DFT results

Crystal	Symmetry	System	lab value	Method	Remark	Result
In₃GaSe₄	P3m1	-	-	DFT-LDA	doubtful: the gap is so narrow that the bands may be crossed or inverted	calculated bandgap 0.12 eV
Ag2PbTiO4	I-4m2	-	-	MACE-MPA-0 (machine-learned potential)	without LO-TO splitting	maximum zone-center phonon frequency (no LO-TO splitting) 555 1/cm
PbZnSSe	P6̄m2	-	-	rev-vdW-DF2	-	volume 29.4 Å3/atom
Rb₄PtPd	R3̄m	using the K₄PtPd cell parameters	-	DFT (PBEsol)	-	bulk modulus 21 GPa
Pb₂TiZrO₆	P4/mmm	-	-	SevenNet-l3i5 (machine-learned potential)	-	volume 13.7 Å3/atom
Nowotny–Juza lithium zinc nitride	-	-	-	DFT (PBE)	-	hole effective mass mh* harmonically averaged over directions 0.214 mₑ; GH 83.74 GPa; Young's modulus (Voigt–Reuss–Hill average) 201.7 GPa; C11 268.5 GPa; C12 36.39 GPa
FeAsP	P4₁2₁2	-	-	DFT (PBE)	-	magnetic moment per atom 0.46 μB/atom
Si₂CGe	R3m	biaxial ε∥ = +1%, (0001) plane	-	DFT (PBE)	-	strain perpendicular to the (0001) plane -0.474 %
Tl2SiF6	Fm-3m	-1% biaxial strain in the (111) plane	-	PET-OMAD-S (machine-learned potential)	-	total energy per atom referenced to zero strain 0.309 meV atom⁻¹; average in-plane stress (σxx + σyy)/2 (tensile > 0) -0.298 GPa
BiSb	P63mc	-	-	PET-MAD-S 1.6 (machine-learned potential)	-	enthalpy of formation 0.16 eV/atom
Zr₄C₃N	R3̄m	-	-	PET-OMat-S (machine-learned potential)	-	volume 12.9 Å3/atom
YInN₂	Cm	biaxial ε∥ = +3.6%, (010) plane	-	PET-MAD-S 1.6+D3(BJ) (machine-learned potential)	-	total energy per atom referenced to zero strain 36.02 meV atom⁻¹; average in-plane stress (σxx + σyy)/2 (tensile > 0) 11.24 GPa
Cd₃GaC	Pm3̄m	-	-	DFT-LDA	-	volume 18.5 Å3/atom
CdGeAs2	Aem2	+1.6% biaxial strain in the (100) plane	-	PET-MAD-S 1.6 (machine-learned potential)	-	total energy per atom referenced to zero strain 4.498 meV atom⁻¹; average in-plane stress (σxx + σyy)/2 (tensile > 0) 1.729 GPa
Al3PAs2	Imm2	-	-	HSE06@PBE	-	calculated bandgap 2.08 eV
W4S5Se3	Pm	Pm order with 25% unlike pairs	-	PBE+D3(BJ)	-	volume 18.3 Å3/atom
Ni₂TaSi	P4mm	-	-	DFT (PBE)	-	enthalpy of formation -0.31 eV/atom
magnesium germanium nitride (MgGeN₂)	P3m1	+1% biaxial strain in (0001), no Poisson relaxation	MgGeN2 (Pna21): band gap = 4.28 eV (film, optical transmittance)	HSE03	-	calculated direct band gap 0.873 eV
Th₂Sn₃Bi₃	R3̄m	uniaxial [0001] strain of +3%	-	DFT (PBEsol)	-	uniaxial stress (+ tensile, − compressive) 2.318 GPa
Zn₂SSe	P4̄m2	-1.5% strain along [100], no Poisson relaxation	-	Stillinger-Weber (force field)	without LO-TO splitting	maximum zone-center phonon frequency (no LO-TO splitting) 448 1/cm
Eu₂ZrTiO₆	P4/mmm	-	-	DFT-LDA	-	largest atomic spin magnetic moment 6.653 μB
In2PAs	P3m1	-	-	DFT-LDA	-	volume 26.0 Å3/atom
Hf₂NbVN₄	C2/m	uniaxial [010] strain of -1.6%	-	SevenNet-l3i5 (machine-learned potential)	-	volume 10.8 Å3/atom
ferroelectric LiNbO3	R3c	started as Cc	-	DFT (PBE)	doubtful: it includes the strain energy of another functional's geometry	ΔE relative to R3̄ -15.91 meV atom⁻¹
RuCuAl2	P4/mmm	-3% biaxial strain in the (100) plane	-	r2SCAN meta-GGA	-	lowest ω_opt(Γ) (< 0 if imaginary) 161.5 1/cm
Ga₂NAs	P3m1	biaxial ε∥ = -1.2%, (0001) plane	-	r2SCAN meta-GGA	-	strain perpendicular to the (0001) plane 0.633 %
dicopper oxide (Cu₂O)	Pn3̄m	-	bulk modulus = 110 GPa (cuprite, low-temperature limit)	r2SCAN meta-GGA	-	bulk modulus 130 GPa
Ge3Sb4	P31c	-	-	DFT (PBEsol)	-	calculated bandgap 0.00 eV
SrLaZnNbO₆	F4̄3m	-	-	DFT (PBE)	-	lowest ω_opt(Γ) (< 0 if imaginary) -226.7 1/cm
dibarium stannate (Ba₂SnO₄)	I4/mmm	using the Ba₂PbO₄ cell parameters	-	TASK	-	calculated bandgap 3.32 eV
Eu₃VB₇	Cmcm	-	-	PBE+U	-	enthalpy of formation -0.09 eV/atom
Sc3Si2N3O4	I-4m2	-	-	DFT (PBEsol)	-	volume 9.4 Å3/atom